Compound  Symmetry  Case  Theory  Remark  Result  lab value
ordered Mg$_{0.5}$Cd$_{0.5}$S$_{0.5}$Te$_{0.5}$  #156  +1% biaxial strain in the (0001) plane, indexed on the ordered cell  PBE+D3  -  calculated maximum bandgap in the neighbourhood of the Fermi energy 0.520 eV; calculated occupied-unoccupied gap 0.520 eV  -
chalcopyrite CdGeAs$_2$  #122  (110) facet, 4.2 Å thin film  DFT-LDA  -  calculated lowest direct bandgap 0.936 eV  bulk CdGeAs2 (I-42d): band gap 0.53 eV
Fe3CoPdNi  Amm2  -  r²SCAN+rVV10  -  total magnetic moment per atom 1.93 μ_B/atom  -
CsCl-type SrCd  -  -  r²SCAN  -  a 4.040 Å  a = 4.011 Å (CsCl type)
CsRbGeF$_6$  #216  -  PBE+D3(BJ)  -  K$_0$ 18 GPa  -
HfMoN2  P-6  -  PET-OMat-S (machine-learned potential)  -  K$_0$ 274 GPa  -
Pd$_3$Sb$_2$Se$_2$  #12  -  GGA-PBE  -  mean atomic volume 21.5 Å^3/atom  -
VNi$_3$Te$_8$  #12  2D sheet, layer number N = 1  rVV10  -  heat of formation -0.01 eV atom⁻¹  -
Hf$_2$ZrS$_6$  -  neutral zirconium vacancy in a sheet, periodic cell with 36 atoms  GGA-PBE  -  electron affinity χ 5.15 eV  -
InGa$_2$As$_3$  #44  (100) facet, 6.1 Å thin film  GGA-PBE  -  VBM depth below vacuum 4.97 eV  -
TaW$_2$ZrS$_8$  #25  -  r²SCAN+rVV10  doubtful: it includes the strain energy of another functional's geometry  heat of formation -1.13 eV atom⁻¹  -
GeSn3O8  Immm  N substituting for O (site 3 of 3), 1 in 16  r²SCAN+rVV10  -  cell spin magnetic moment 1 Bohr magnetons; largest local spin magnetic moment μ$_{spin}$ 0.619 Bohr magnetons  -